First-principles data

hexagonal Cu₂TaTi (P6̄m2)
functional: WC
density of states within about 0.2 eV of the Fermi level: 1.025 states/eV per atom

GeP3 (R-3m)
functional: PBE+rVV10L
density of states within about 0.2 eV of the Fermi level: 0.223 states/eV per atom

Ba2N (R-3m), +2.25% shear strain between [11-20] and [0001]
functional: PBE
density of states within about 0.2 eV of the Fermi level: 0.652 states/eV per atom
mean Fermi velocity: 2.780 10⁵ m/s

Mo
functional: PBEsol
density of states within about 0.2 eV of the Fermi level: 0.620 states/eV per atom
mean Fermi velocity: 7.998 10⁵ m/s
shear modulus (Hill average): 125.4 GPa
Young's modulus (Hill average): 327.7 GPa
elastic constant C11: 496.6 GPa
elastic constant C12: 174.8 GPa
experiment: shear modulus = 116 GPa (bcc), Young's modulus = 324 GPa (bcc, 298 K), C11 = 464 GPa (bcc), C12 = 176 GPa (single crystal, 293 K, ultrasonic)

trigonal Al₂Si₂Sr (P3̄m1)
functional: r²SCAN
density of states within about 0.2 eV of the Fermi level: 0.087 states/eV per atom

hcp Zn (P63/mmc), +2.4% biaxial strain in the (0001) plane
functional: PBEsol+D3(BJ)
remark: doubtful: the average over energy may be far from the value at the Fermi level itself, and can even change the other way
density of states within about 0.2 eV of the Fermi level: 0.226 states/eV per atom

trigonal NiTi₂ (P3̄m1)
functional: RPBE
density of states within about 0.2 eV of the Fermi level: 1.175 states/eV per atom
mean Fermi velocity: 2.889 10⁵ m/s

rock-salt BZr
functional: r²SCAN
density of states within about 0.2 eV of the Fermi level: 0.558 states/eV per atom
mean Fermi velocity: 6.843 10⁵ m/s
Drude plasma energy (mean over directions): 6.961 eV
resistivity times mean free path, ρλ (mean over directions): 7.250 10⁻¹⁶ Ω m²

cubic NbW₃ (Pm3̄m)
functional: PBEsol
density of states within about 0.2 eV of the Fermi level: 1.422 states/eV per atom
mean Fermi velocity: 3.515 10⁵ m/s
Drude plasma energy (mean over directions): 7.740 eV
resistivity times mean free path, ρλ (mean over directions): 4.595 10⁻¹⁶ Ω m²

NaGe3 (Pm-3m)
functional: PBEsol
remark: doubtful
density of states within about 0.2 eV of the Fermi level: 0.377 states/eV per atom
mean Fermi velocity: 7.334 10⁵ m/s

CaCu5 (P6/mmm), on the lattice of CaPd5
functional: PBEsol
density of states within about 0.2 eV of the Fermi level: 0.424 states/eV per atom
Drude plasma energy (mean over directions): 6.350 eV
Drude plasma energy (in the basal plane): 5.462 eV
Drude plasma energy (along c): 7.830 eV
resistivity times mean free path, ρλ (mean over directions): 10.30 10⁻¹⁶ Ω m²
resistivity times mean free path, ρλ (in the basal plane): 13.11 10⁻¹⁶ Ω m²

MoPt2-type Pt₂W
functional: LDA (VWN)
density of states within about 0.2 eV of the Fermi level: 0.551 states/eV per atom
mean Fermi velocity: 5.691 10⁵ m/s

Re3Ga (Pm-3n)
functional: PBE
density of states within about 0.2 eV of the Fermi level: 0.787 states/eV per atom

cubic Cr (Im3̄m), at 4 GPa
functional: PBEsol
density of states within about 0.2 eV of the Fermi level: 0.679 states/eV per atom
mean Fermi velocity: 5.455 10⁵ m/s
shear modulus (Hill average): 134.8 GPa
Young's modulus (Hill average): 351.9 GPa
elastic constant C11: 557.0 GPa
elastic constant C12: 174.1 GPa
experiment: Cr (Im-3m) at ambient pressure: Young's modulus = 280 GPa, C12 = 67.8 GPa (single crystal, 293 K); Cr (bcc, Im-3m) at ambient pressure: shear modulus = 117 GPa, C11 = 348 GPa

bcc Li, +1.6% biaxial strain in the (001) plane
functional: PBEsol
density of states within about 0.2 eV of the Fermi level: 0.480 states/eV per atom
mean Fermi velocity: 8.321 10⁵ m/s
Drude plasma energy (mean over directions): 6.733 eV
Drude plasma energy (in the basal plane): 6.700 eV
Drude plasma energy (along c): 6.798 eV
resistivity times mean free path, ρλ (mean over directions): 9.345 10⁻¹⁶ Ω m²
experiment: unstrained Li (Im-3m): plasma energy = 6.4 eV (Drude fit to optical data), plasma energy = 6.4 eV (by fitting optical data)

CsCl-type RuSi (Pm3̄m)
functional: r²SCAN
density of states within about 0.2 eV of the Fermi level: 0.108 states/eV per atom
Drude plasma energy (mean over directions): 5.732 eV
resistivity times mean free path, ρλ (mean over directions): 17.89 10⁻¹⁶ Ω m²

AgLi (I41/amd), on the lattice of AgAl
functional: PBE
density of states within about 0.2 eV of the Fermi level: 0.329 states/eV per atom
mean Fermi velocity: 8.716 10⁵ m/s

Nb2ZrTiN4 (P4mm)
functional: PBEsol
density of states within about 0.2 eV of the Fermi level: 0.422 states/eV per atom
shear modulus (Hill average): 164.8 GPa
Young's modulus (Hill average): 418.4 GPa
elastic constant C11: 534.7 GPa
elastic constant C12: 254.0 GPa
elastic constant C13: 126.6 GPa

cubic AgMo₃ (Pm3̄m)
functional: r²SCAN
density of states within about 0.2 eV of the Fermi level: 0.542 states/eV per atom
mean Fermi velocity: 6.965 10⁵ m/s

B2 MgAg (Pm-3m), +4.5% biaxial strain in the (001) plane
functional: PBE+D3(BJ)
density of states within about 0.2 eV of the Fermi level: 0.288 states/eV per atom
mean Fermi velocity: 12.44 10⁵ m/s
Drude plasma energy (mean over directions): 8.470 eV
Drude plasma energy (in the basal plane): 8.488 eV
Drude plasma energy (along c): 8.434 eV
resistivity times mean free path, ρλ (mean over directions): 9.123 10⁻¹⁶ Ω m²

trigonal C₂NTaTi₂ (P3̄m1)
functional: r²SCAN
density of states within about 0.2 eV of the Fermi level: 0.333 states/eV per atom

TiRu2Al (P4/mmm)
functional: BLYP
density of states within about 0.2 eV of the Fermi level: 0.568 states/eV per atom
mean Fermi velocity: 4.414 10⁵ m/s

tetragonal CN₂NbTi₂ (I4mm), on the lattice of Hf2NbCN2
functional: LDA
density of states within about 0.2 eV of the Fermi level: 0.383 states/eV per atom

hexagonal B₂Y (P6/mmm), on the lattice of LuB2
functional: r²SCAN
density of states within about 0.2 eV of the Fermi level: 0.267 states/eV per atom
mean Fermi velocity: 6.562 10⁵ m/s
Drude plasma energy (mean over directions): 5.317 eV
Drude plasma energy (in the basal plane): 5.563 eV
Drude plasma energy (along c): 4.787 eV
resistivity times mean free path, ρλ (mean over directions): 11.91 10⁻¹⁶ Ω m²

hexagonal ordered WGe₀.₅Si₀.₅ (P6̄m2)
functional: WC
density of states within about 0.2 eV of the Fermi level: 0.326 states/eV per atom
mean Fermi velocity: 4.552 10⁵ m/s

tetragonal AgAl₃ (I4/mmm)
functional: AM05
density of states within about 0.2 eV of the Fermi level: 0.341 states/eV per atom
mean Fermi velocity: 12.71 10⁵ m/s
Drude plasma energy (mean over directions): 10.14 eV
Drude plasma energy (in the basal plane): 10.33 eV
Drude plasma energy (along c): 9.745 eV
resistivity times mean free path, ρλ (mean over directions): 6.714 10⁻¹⁶ Ω m²

AsAlNSb (R3m), on the lattice of InAlNSb
functional: r2SCAN+SOC
density of states within about 0.2 eV of the Fermi level: 0.425 states/eV per atom

cubic Ta (Im3̄m), +0.5% biaxial strain in the (001) plane
functional: PBEsol
density of states within about 0.2 eV of the Fermi level: 1.313 states/eV per atom
mean Fermi velocity: 6.086 10⁵ m/s
Drude plasma energy (mean over directions): 9.044 eV
Drude plasma energy (in the basal plane): 9.004 eV
Drude plasma energy (along c): 9.123 eV
resistivity times mean free path, ρλ (mean over directions): 4.157 10⁻¹⁶ Ω m²
experiment: unstrained Ta (Im-3m): plasma energy = 6.2 eV, plasma energy = 7.2 eV (295 K, Drude fit)

tetragonal Ga₂Ti (I4/mmm), on the lattice of TiAl2
functional: PBEsol
density of states within about 0.2 eV of the Fermi level: 0.482 states/eV per atom
mean Fermi velocity: 4.607 10⁵ m/s
Drude plasma energy (mean over directions): 4.801 eV
Drude plasma energy (in the basal plane): 5.081 eV
Drude plasma energy (along c): 4.185 eV
resistivity times mean free path, ρλ (mean over directions): 12.79 10⁻¹⁶ Ω m²

orthorhombic Al₆TaW (Cmmm)
functional: WC
density of states within about 0.2 eV of the Fermi level: 0.358 states/eV per atom

cubic InNNi₃ (Pm3̄m)
functional: LDA
density of states within about 0.2 eV of the Fermi level: 0.342 states/eV per atom

C54 TiSi2 (Fddd)
functional: PBEsol
density of states within about 0.2 eV of the Fermi level: 0.364 states/eV per atom
Drude plasma energy (mean over directions): 5.166 eV
resistivity times mean free path, ρλ (mean over directions): 12.09 10⁻¹⁶ Ω m²
experiment: plasma energy = 4.2 eV (optical)